- nickeline (nickel arsenide) [P6_3/mmc], +1% (0001) biaxial strain: PBEsol density of states within about 0.2 eV of the Fermi level 0.600 states/eV per atom, Drude plasma energy (mean over directions) 6.486 eV, Drude plasma energy (in the basal plane) 6.508 eV, Drude plasma energy (along c) 6.442 eV, resistivity times mean free path, ρλ (mean over directions) 7.968 10⁻¹⁶ Ω m², resistivity times mean free path, ρλ (in the basal plane) 7.952 10⁻¹⁶ Ω m²
- TaWNbRu [F-43m]: PBEsol density of states within about 0.2 eV of the Fermi level 0.510 states/eV per atom, mean Fermi velocity 3.331 10⁵ m/s, shear modulus (Hill average) 120.3 GPa, Young's modulus (Hill average) 313.2 GPa, elastic constant C11 464.1 GPa, elastic constant C12 163.1 GPa
- FeSi-type PtAl, under an applied pressure of 3 GPa: PW91 density of states within about 0.2 eV of the Fermi level 0.176 states/eV per atom
- ZrVN [P4/nmm]: r²SCAN density of states within about 0.2 eV of the Fermi level 0.384 states/eV per atom, shear modulus (Hill average) 146.4 GPa, Young's modulus (Hill average) 363.0 GPa, elastic constant C11 405.4 GPa, elastic constant C12 159.0 GPa, elastic constant C13 129.5 GPa
- AgCuAl [P3m1]: LDA density of states within about 0.2 eV of the Fermi level 0.303 states/eV per atom, mean Fermi velocity 9.114 10⁵ m/s, shear modulus (Hill average) 40.70 GPa, Young's modulus (Hill average) 110.6 GPa, elastic constant C11 184.7 GPa, elastic constant C12 108.2 GPa
- Ti2InB [P6_3/mmc]: r²SCAN density of states within about 0.2 eV of the Fermi level 0.560 states/eV per atom, shear modulus (Hill average) 74.51 GPa, Young's modulus (Hill average) 182.6 GPa, elastic constant C11 219.6 GPa, elastic constant C12 71.55 GPa, elastic constant C13 50.30 GPa
- NbSiAs [P4/nmm]: LDA density of states within about 0.2 eV of the Fermi level 0.201 states/eV per atom
- RuNiSi2 [P4/mmm]: SCAN density of states within about 0.2 eV of the Fermi level 0.283 states/eV per atom, mean Fermi velocity 5.345 10⁵ m/s
- hcp thallium: LDA (VWN) density of states within about 0.2 eV of the Fermi level 0.430 states/eV per atom, mean Fermi velocity 10.87 10⁵ m/s
- fluorite-type lutetium dihydride [Fm-3m]: PBEsol density of states within about 0.2 eV of the Fermi level 0.192 states/eV per atom, mean Fermi velocity 7.190 10⁵ m/s, shear modulus (Hill average) 58.18 GPa, Young's modulus (Hill average) 145.8 GPa, elastic constant C11 146.4 GPa, elastic constant C12 74.71 GPa
- TaNbWC3 [I4mm]: MS2 density of states within about 0.2 eV of the Fermi level 0.370 states/eV per atom
- LaCu2 [P6/mmm], under an applied pressure of 7.5 GPa: LDA density of states within about 0.2 eV of the Fermi level 0.611 states/eV per atom, mean Fermi velocity 5.275 10⁵ m/s
- Nb3W3Al2 [R32]: rev-vdW-DF2 density of states within about 0.2 eV of the Fermi level 0.931 states/eV per atom
- MoAg [Pmma], on the lattice of MoIr: PBEsol density of states within about 0.2 eV of the Fermi level 0.694 states/eV per atom, mean Fermi velocity 4.557 10⁵ m/s, Drude plasma energy (mean over directions) 5.756 eV, resistivity times mean free path, ρλ (mean over directions) 8.328 10⁻¹⁶ Ω m²
- W2PdB2 [Immm], at the lattice parameters of W2CoB2: PBE density of states within about 0.2 eV of the Fermi level 0.300 states/eV per atom
- NaCl-type indium phosphide: r²SCAN density of states within about 0.2 eV of the Fermi level 0.495 states/eV per atom, mean Fermi velocity 7.052 10⁵ m/s, Drude plasma energy (mean over directions) 6.217 eV, resistivity times mean free path, ρλ (mean over directions) 10.56 10⁻¹⁶ Ω m²
- CsCl-type AuLu: r²SCAN density of states within about 0.2 eV of the Fermi level 0.455 states/eV per atom, mean Fermi velocity 7.917 10⁵ m/s, Drude plasma energy (mean over directions) 6.235 eV, resistivity times mean free path, ρλ (mean over directions) 10.96 10⁻¹⁶ Ω m²
- TiMoN2 [P-6m2]: r²SCAN density of states within about 0.2 eV of the Fermi level 0.272 states/eV per atom, mean Fermi velocity 2.213 10⁵ m/s, shear modulus (Hill average) 226.2 GPa, Young's modulus (Hill average) 550.6 GPa, elastic constant C11 614.5 GPa, elastic constant C12 198.6 GPa
- monteponite (cadmium oxide), +1.5% (111) biaxial strain: PBEsol (remark: doubtful) density of states within about 0.2 eV of the Fermi level 0.046 states/eV per atom
- LiCu2Al [Fm-3m]: LDA density of states within about 0.2 eV of the Fermi level 0.268 states/eV per atom, mean Fermi velocity 11.18 10⁵ m/s
- rock-salt HfN [Fm-3m], -2.4% biaxial strain in the (110) plane: PBEsol density of states within about 0.2 eV of the Fermi level 0.287 states/eV per atom, mean Fermi velocity 11.09 10⁵ m/s, Drude plasma energy (mean over directions) 9.428 eV, resistivity times mean free path, ρλ (mean over directions) 6.433 10⁻¹⁶ Ω m², energy relative to the unstrained cell 22.85 meV/atom, mean in-plane stress, positive in tension -14.15 GPa; vs measured: HfN (Fm-3m): plasma energy = 8.09 eV (film, 295 K, Drude-Lorentz fit to published optical spectra)
- HfNbC2 [P4/mmm]: PBEsol density of states within about 0.2 eV of the Fermi level 0.298 states/eV per atom, mean Fermi velocity 7.073 10⁵ m/s, shear modulus (Hill average) 206.2 GPa, Young's modulus (Hill average) 498.2 GPa, elastic constant C11 544.3 GPa, elastic constant C12 188.6 GPa
- face-centered cubic gold: PBE+SOC density of states within about 0.2 eV of the Fermi level 0.296 states/eV per atom, mean Fermi velocity 13.01 10⁵ m/s
- CdPb2S2Se [I4/mmm]: PBE density of states within about 0.2 eV of the Fermi level 0.016 states/eV per atom
- rocksalt scandium monosulfide [Fm-3m], +2% (111) biaxial strain: PBE density of states within about 0.2 eV of the Fermi level 0.504 states/eV per atom, mean Fermi velocity 7.424 10⁵ m/s, Drude plasma energy (mean over directions) 6.618 eV, Drude plasma energy (in the basal plane) 6.586 eV, Drude plasma energy (along c) 6.681 eV, resistivity times mean free path, ρλ (mean over directions) 8.853 10⁻¹⁶ Ω m²
- TiWRuC [P-6m2]: WC density of states within about 0.2 eV of the Fermi level 0.533 states/eV per atom
- fluorite-type CoSi2 [Fm-3m], at 15 GPa: LDA (VWN) density of states within about 0.2 eV of the Fermi level 0.313 states/eV per atom, mean Fermi velocity 7.937 10⁵ m/s
- diamond cubic tin, +1.2% (111) biaxial strain: PBEsol density of states within about 0.2 eV of the Fermi level 0.083 states/eV per atom, energy relative to the unstrained cell 2.302 meV/atom, mean in-plane stress, positive in tension 0.893 GPa
- NbCo2Al [P4/mmm], at the lattice parameters of NbRu2Al: PBEsol density of states within about 0.2 eV of the Fermi level 0.615 states/eV per atom, mean Fermi velocity 2.773 10⁵ m/s, spin polarisation near the Fermi level 63.92 %, largest spin moment on one atom 1.047 μB, Drude plasma energy (mean over directions) 3.550 eV, Drude plasma energy (in the basal plane) 3.613 eV; vs measured: unstrained NbCo2Al (Fm-3m): ordered moment = 0.67 μB (for Co)
- VZrTiN3 [I4mm], at the lattice parameters of HfZrTiN3: r²SCAN density of states within about 0.2 eV of the Fermi level 0.479 states/eV per atom, spin polarisation near the Fermi level 34.96 %, largest spin moment on one atom 1.960 μB
- CaAl2Si2 [P-3m1], at the lattice parameters of SrAl2Si2: r²SCAN density of states within about 0.2 eV of the Fermi level 0.070 states/eV per atom
- TiNi2B [Fm-3m]: LDA density of states within about 0.2 eV of the Fermi level 0.707 states/eV per atom, mean Fermi velocity 2.574 10⁵ m/s